First-principles data

Crystal; Symmetry; System; Method; Remark; Result; experiment
diamond-cubic Ge; Fd-3m; -; DFT (r2SCAN); -; "VRH shear modulus G 54.93 GPa; Young's modulus (Voigt–Reuss–Hill average) 131.9 GPa; c11 127.6 GPa; c12 46.18 GPa; c44 67.13 GPa"; shear modulus = 54.8 GPa, Young's modulus = 138 GPa, C11 = 129.2 GPa (diamond, single crystal), C12 = 48.3 GPa (single crystal, 298 K, adiabatic), C44 = 67 GPa (single crystal, 293 K, ultrasonic)
CdAs2O6; P-31m; -; DFT-PBEsol; -; V/N 11 Å³/atom; volume = 10.91 Å³/atom (293 K, diffraction)
hexagonal SiSn; P6_3mc, no. 186; -; r2SCAN+D3(BJ)-ATM; -; "VRH shear modulus G 42.37 GPa; Young's modulus (Voigt–Reuss–Hill average) 104.4 GPa; ΔE relative to Pmm2 -3.45 meV/atom; Poisson's ratio (Voigt–Reuss–Hill average) 0.232; HV (empirical estimate) 6.398 GPa"; -
rhombohedral KYS2; R-3m, no. 166; +3% biaxial strain parallel to (0001); HSE06@PBE; -; calculated Eg (direct) 4.161 eV; -
orthorhombic ZrNbMo2Si4; Pmmm, no. 47; -; PET-OMat-S (machine-learned potential); -; V/N 16 Å³/atom; -
Cu2Bi2PNCl2; R3m; at 1.5 GPa; rVV10; -; V/N 20 Å³/atom; -
rock-salt AgBr; Fm-3m, no. 225; -; r2SCAN+D3(BJ); without LO-TO splitting; highest-frequency Γ mode without LO–TO splitting 92 cm-1; highest zone-centre phonon = 85 cm⁻¹ (25 K, far-infrared reflection)
monoclinic YScAlInN4; Cm, no. 8; -2.4% [001] uniaxial strain; DFT (r2SCAN); -; "a 10.66 Å; b lattice parameter 3.196 Å; c-axis length 5.646 Å; density 5.775 g/cc; average distance from each atom to its closest neighbor 2.145 Å; minimum distance from Al to its nearest neighbors 1.967 Å"; -
tetragonal NiAg3; P4/mmm, no. 123; uniaxial ε_[110] = -1.5%, ε⊥ = 0; DFT-PBEsol; without LO-TO splitting; highest-frequency Γ mode without LO–TO splitting 229 cm-1; -
rock-salt SiC; Fm-3m; +3.6% uniaxial strain along [111]; GFN1-xTB (tight binding); -; calculated Eg (direct) 5.067 eV; unstrained SiC (cubic, F-43m): smallest direct gap = 6.0 eV (300 K)
Ta2WMoSe8; P3m1; +3% biaxial strain in the (0001) plane, other dimensions held; PBE+D3(BJ); -; "average distance from each atom to its closest neighbor 2.587 Å; minimum distance from Ta to its nearest neighbors 2.602 Å; longest Ta–neighbour distance in the first coordination sphere 2.605 Å"; -
rhombohedral PbSiBi2; R3m, no. 160; -; LAK; doubtful: it includes the strain energy of another functional's geometry; ΔEf 0.4 eV/atom; -